Calculated properties

EAM (force field) run on μ-Mo6Co7, under uniaxial strain of +1.6% in the [0001] direction finished: energy relative to the unstrained cell = 2.128 meV/atom, uniaxial stress, positive in tension = 3.092 GPa
HISS run on YI3, atomically thin sheet finished: ionization potential = 6.7 eV
DFT (r2SCAN) run on VIr in P4/mmm, no. 123, lattice fixed to that of VCu finished: density of states within about 0.2 eV of the Fermi level = 1.039 states/eV per atom, mean Fermi velocity = 5.334 10⁵ m/s, shear modulus (Hill average) = 145.4 GPa, Young's modulus (Hill average) = 394.8 GPa, elastic constant C11 = 1004 GPa, elastic constant C12 = 211.5 GPa
hybrid DFT (HSE06) run on PbSnTe2 in Pmmm, no. 47 finished: volume = 33 Å³ per atom
DFT (PBEsol) run on Pd5CuCd4 in P4/mmm finished: density of states within about 0.2 eV of the Fermi level = 0.258 states/eV per atom
PBEsol+DMFT run on LaMnSiN in P4/nmm, -2.4% uniaxial strain along [001] finished: largest lasting moment of a d shell in the paramagnet = 1.500 μB, largest instantaneous moment of a d shell = 2.366 μB, mass enhancement of the quasiparticles = 3.928
AK13 run on GaAl4P2As3 in R3m, no. 160, under +3.6% shear between [11-20] and [0001] finished: mean electron mass = 0.47 electron masses
SevenNet-0 (machine-learned potential) run on Mn2CoPd9 in P4/mmm, no. 123 finished: volume = 15 Å³ per atom
DFT (PBEsol) run on Y5Mo2O12 in C2/m, no. 12 finished: volume = 13 Å³ per atom [experiment: volume = 13.10 Å³/atom (diffraction)]
DFT (PBEsol) run on Mg2HfZrN4 in P2/m, no. 10 (remark: doubtful) finished: mean electronic relative permittivity = 8.548, long-wavelength refractive index (mean over directions) = 2.924
RPA@r²SCAN run on RhPdIn2 in P4/mmm, P4/mmm order with 33% unlike pairs finished: energy relative to the Fm-3m order = -20.46 meV/atom
DFT (r2SCAN) run on Pb2Ag2Bi2Se3S3 in Pm finished: theoretical band gap = 1.2 eV
PET-MAD-S 1.6+D3(BJ) (machine-learned potential) run on C14H10N4O4 in P-1, no. 2 finished: volume = 10 Å³ per atom [experiment: volume = 10.53 Å³/atom (298 K, diffraction)]
hybrid DFT (HSE06) run on C18H19I2FeN6O3S2 in Cc, no. 9 (remark: doubtful: it includes the strain energy of another functional's geometry) finished: energy of formation = -0.1 eV per atom
DFT (PBEsol) run on Li2SrSe2 in P-3m1, no. 164 finished: elastic Debye temperature = 311.3 K
PET-OMat-S (machine-learned potential) run on ScPb2VO6 in P4/mmm, no. 123 finished: elastic constant C44 = 25.21 GPa, Poisson's ratio (Hill average) = 0.341, longitudinal speed of sound in a polycrystal = 5.236 km/s, transverse speed of sound in a polycrystal = 2.574 km/s, elastic Debye temperature = 365.9 K